Computed values

Task: estimate the LDA result for hexagonal SrO [#194] (keeping the BaO lattice).
Answer: computed direct band gap 2.125 eV
Experimentally, SrO (Fm-3m) has a smallest direct gap of 5.79 eV (at X, at an unstated temperature, by optical measurements, on a single crystal).

Task: estimate the HSE06 result for ilmenite CdSnO3 [#148] (+2.4% biaxial strain parallel to (10-10), zero out-of-plane strain).
Answer: computed direct band gap 2.569 eV
Experiment gives unstrained CdSnO3 (ilmenite, R-3) a band gap of 3.07 eV.

Task: estimate the PBEsol result for orthorhombic Ga3AlNAs3 [#25] (keeping the Ga3AlNP3 lattice).
Answer: computed direct band gap 0.230 eV

Task: estimate the mBJ result for SnSSe [I41md] (+1.5% uniaxial strain along [110], other dimensions held).
Answer: computed direct band gap 1.431 eV

Q: What does LAK give for Sn5SSe2Te2 [R3m] (remark: doubtful: the cells may differ in a second way, such as a distortion that only some of them made, so their differences needn't come from the stated change)?
A: The computed direct band gap is 0.324 eV.

Task: estimate the HSE06+D3(BJ) result for monoclinic ordered Zr0.5Ti0.5S3 [#6] (shear strain of +1.8% between the [010] and [001] directions).
Answer: computed direct band gap 1.473 eV, strain energy per atom 0.550 meV atom⁻¹ and shearing stress (τ) 0.519 GPa

Task: estimate the LDA result for rhombohedral KLaSe2 [#166].
Answer: computed direct band gap 2.448 eV

Q: What does QSGW give for MgZn3Se4 [P-4m2]?
A: The computed direct band gap is 3.562 eV.

Task: estimate the r²SCAN result for rhombohedral Pb4GeSe2Te3 [#160].
Answer: computed direct band gap 0.838 eV

Task: estimate the SG4 result for trigonal ordered Cd0.2Zn0.8Te [#156] (+1% isotropic strain within the (0001) plane).
Answer: computed direct band gap 0.835 eV

Task: estimate the SCAN0 result for high-pressure clinoenstatite (MgSiO3) [#15] (-2.25% biaxial strain parallel to (001), zero out-of-plane strain).
Answer: computed direct band gap 8.186 eV
In experiments on unstrained MgSiO3 (enstatite, Pbca), the band gap is 8.8 eV (300 K, normal-incidence specular reflectance).

Task: estimate the HSE06 result for orthorhombic CaSnO3 [#63] (uniaxial ε_[100] = +2%, ε⊥ = 0).
Answer: computed direct band gap 4.065 eV

Task: estimate the MS2 result for CdGeP2 chalcopyrite (uniaxial ε_[001] = -1.5%, ε⊥ = 0).
Answer: computed direct band gap 1.429 eV
Experimentally, unstrained CdGeP2 (chalcopyrite, I-42d) has a band gap of 1.72 eV.

Task: estimate the TASK result for orthorhombic BiN2F5 [#71].
Answer: computed direct band gap 3.392 eV

Q: What does evGW@r2SCAN give for MgHg2Zn2Se5 [I-4m2]?
A: The computed direct band gap is 1.530 eV.

Q: What does MS0 give for cubic ordered CdS0.25Se0.75 [#215]?
A: The computed direct band gap is 1.091 eV.

Q: What does r2SCAN+SOC give for orthorhombic KZrF5 [#71] (-1.5% isotropic strain within the (001) plane)?
A: The computed direct band gap is 6.787 eV.

Q: What does HSE06 give for orthorhombic ordered In0.25Al0.75N [#38]?
A: The computed direct band gap is 3.169 eV.

Task: estimate the HSE06+D3 result for rhombohedral WCl6 [#148] (at p = 2 GPa).
Answer: computed direct band gap 2.561 eV

Q: What does BEEF-vdW give for rhombohedral Zr3S5Se [#146]?
A: The computed direct band gap is 1.456 eV.

Q: What does HISS give for trigonal AlB2P2Sb [#156] (keeping the GaB2P2Sb lattice)?
A: The computed direct band gap is 1.821 eV.

Q: What does HSEsol give for anti-Ruddlesden-Popper Ca4Sb2O [#139]?
A: The computed direct band gap is 1.843 eV.

Task: estimate the B3LYP result for In2Al2P3As [P-4m2].
Answer: computed direct band gap 2.401 eV

Q: What does HSE06 give for CdBeSSe [Pmn21]?
A: The computed direct band gap is 2.984 eV.